{"compound": "In1 Rh7", "space_group": "Fm-3m, No. 225", "method": "DFT-HSE06", "computed band-gap energy [eV]": 0.0}
{"compound": "Br2 Cl4 Rb2 Te1", "space_group": "I4/mmm, No. 139", "system": "uniaxial strain ∥ [110]: +1.6%", "method": "DFT-HSE06", "electron band mass [m₀]": 0.56}
{"compound": "Ag6 Ca1 Si2", "space_group": "P4/mmm, No. 123", "method": "DFT-HSE06", "remark": "without LO-TO splitting", "highest-frequency Γ mode without LO–TO splitting [1/cm]": 426}
{"compound": "Hg1 I4 Nb1", "space_group": "C2/m, No. 12", "method": "BEEF-vdW", "remark": "doubtful: it includes the strain energy of another functional's geometry", "formation energy per atom [eV/atom]": -0.5}
{"compound": "MnCo7", "space_group": "P4/mmm", "method": "DFT-r2SCAN", "DOS within ~0.4 eV of EF [states/eV per atom]": 0.844, "degree of spin polarisation around EF [%]": -61.78, "largest single-site spin moment (m_max) [μ_B]": 3.648}
{"compound": "spinel Ni3S4", "system": "at a pressure of 12 GPa", "method": "DFT (LDA)", "volume per atom [Å³ per atom]": 13, "lab value": "Ni3S4 (Fd-3m) at ambient pressure: volume 15.10 Å³/atom (diffraction)"}
{"compound": "Fe1 Ni9 Zn2", "space_group": "P4/mmm, No. 123", "method": "DFT-PBEsol", "DOS within ~0.4 eV of EF [states/eV per atom]": 1.061, "degree of spin polarisation around EF [%]": -33.44, "largest single-site spin moment (m_max) [μ_B]": 2.638}
{"compound": "Cu2GaAlO4", "space_group": "P-3m1", "system": "-0.8% biaxial strain in the (0001) plane", "method": "revTPSS", "electron band mass [m₀]": 0.53}
{"compound": "Al2 In3 P2 Sb3", "space_group": "C2/m, No. 12", "method": "PBEsol+D3", "remark": "doubtful", "DOS within ~0.2 eV of EF [states/eV per atom]": 0.346}
{"compound": "F2 I2 Os1", "space_group": "Cmmm, No. 65", "method": "rVV10", "magnetic moment per atom [μ_B/atom]": 0.0}
{"compound": "Bi3 Cr1 S2 Se6", "space_group": "C2/m, No. 12", "system": "at the lattice parameters of CrSb3Se6S2", "method": "DFT-HSE06", "computed band-gap energy [eV]": 0.0}
{"compound": "Pt3 Se2", "space_group": "R32, No. 155", "method": "DFT-HSE06", "frequency of the lowest Γ-point optical mode (negative values denote imaginary frequencies) [1/cm]": 98.81}
{"compound": "Hg6 S1 Se2 Te3", "space_group": "Pmm2, No. 25", "method": "DFT (LDA)", "remark": "doubtful: it includes the strain energy of another functional's geometry", "formation energy per atom [eV/atom]": -0.2}
{"compound": "La2Y2In2O", "space_group": "I4/mmm", "method": "optB86b-vdW", "formation energy per atom [eV/atom]": -1.3}
{"compound": "FeI3", "space_group": "C2/m", "method": "r2SCAN+rVV10", "remark": "doubtful: the cell is unstable against strain in DFT", "G_Hill [GPa]": 9.84, "isotropic Young's modulus in the Voigt–Reuss–Hill (VRH) scheme [GPa]": 24.40, "VRH Poisson's ratio": 0.240}
{"compound": "C2 Cl4 N3 P1", "space_group": "Cmcm, No. 63", "system": "at a pressure of 0.5 GPa", "method": "rVV10", "remark": "doubtful", "electron band mass [m₀]": 3.28}
{"compound": "Ag1 Al4 Co3", "space_group": "P4/mmm, No. 123", "method": "DFT-r2SCAN", "computed band-gap energy [eV]": 0.0}
{"compound": "Al1 F6 La1", "space_group": "Fm-3m, No. 225", "system": "uniaxial strain ∥ [110]: +1%", "method": "DFT-r2SCAN", "volume per atom [Å³ per atom]": 18}
{"compound": "Co1 Ni1", "space_group": "C2/m, No. 12", "method": "DFT-r2SCAN", "shortest interatomic distance involving Ni [Å]": 2.440}
{"compound": "CaO2", "space_group": "Fm-3m", "method": "RPA@r2SCAN", "remark": "doubtful: a missing or small moment may come from starting with too little spin, or none", "energy relative to the I4/mmm phase [meV per atom]": 602.3}
{"compound": "In1 Li1 Pd2", "space_group": "Fm-3m, No. 225", "system": "at the lattice parameters of ZrPd2In", "method": "DFT-HSE06", "DOS within ~0.2 eV of EF [states/eV per atom]": 0.363, "mean carrier speed at the Fermi energy [10⁵ m/s]": 9.202}
{"compound": "Al7 Co5", "space_group": "Amm2, No. 38", "method": "DFT-HSE06", "DOS within ~0.4 eV of EF [states/eV per atom]": 0.266, "degree of spin polarisation around EF [%]": -9.96, "largest single-site spin moment (m_max) [μ_B]": 1.896}
{"compound": "CoPt3Ni4", "space_group": "Imm2", "system": "+1% biaxial strain in the (100) plane", "method": "HISS", "remark": "doubtful: the cells may be in different spin or electronic states, so their differences needn't come from the stated change", "magnetic moment per atom [μ_B/atom]": 0.8}
{"compound": "gahnite (ZnAl2O4)", "method": "DFT-PBEsol", "volume per atom [Å³ per atom]": 10, "lab value": "volume 9.44 Å³/atom (diffraction)"}
{"compound": "Al3 Cu1 Ti2 W10", "space_group": "Fmm2, No. 42", "system": "+3% (001) biaxial strain", "method": "CHGNet 0.3.0 (machine-learned potential)", "E(ε) − E(0) [meV per atom]": 34.47, "mean in-plane stress σ∥ (positive = tensile) [GPa]": 11.12}
{"compound": "AgAuGa2Se4", "space_group": "I-4", "method": "DFT-HSE06", "a-axis length [Å]": 5.962, "c-axis length [Å]": 11.17, "calculated density [g cm⁻³]": 6.359, "mean nearest-neighbour distance [Å]": 2.480, "shortest Ag–X distance (X in the first shell) [Å]": 2.649, "longest Ag bond length in the first coordination shell [Å]": 2.649}
{"compound": "Co2 Mn13", "space_group": "C2/m, No. 12", "method": "DFT-r2SCAN", "remark": "doubtful", "magnetic moment per atom [μ_B/atom]": 1.3}
{"compound": "ordered Hf0.25Ti0.75O2", "space_group": "Immm, No. 71", "system": "uniaxial strain ∥ [100]: +0.8%", "method": "GFN1-xTB (tight binding)", "harmonic mean of the directional hole effective masses [m₀]": 0.789, "E(ε) − E(0) [meV per atom]": 0.485, "σ (uniaxial, tension positive) [GPa]": 2.016}
{"compound": "Ir1 Ta4", "space_group": "I4/m, No. 87", "method": "HSEsol", "computed band-gap energy [eV]": 0.0}
{"compound": "Sn4PbCdSe6", "space_group": "C2/m", "method": "MACE-MPA-0 (machine-learned potential)", "G_Hill [GPa]": 18.11, "isotropic Young's modulus in the Voigt–Reuss–Hill (VRH) scheme [GPa]": 47.89, "VRH Poisson's ratio": 0.322, "polycrystalline P-wave velocity [km s⁻¹]": 3.283, "transverse wave speed cT in a polycrystalline solid [km s⁻¹]": 1.682, "Debye temperature from elastic constants [K]": 186.0}
{"compound": "Mg3CdZn2Te6", "space_group": "Cm", "method": "DFT-PBEsol", "harmonic mean of the directional hole effective masses [m₀]": 0.336}
{"compound": "Al5 Ti1 W2", "space_group": "P4/mmm, No. 123", "method": "MACE-MPA-0 (machine-learned potential)", "K0 [GPa]": 164}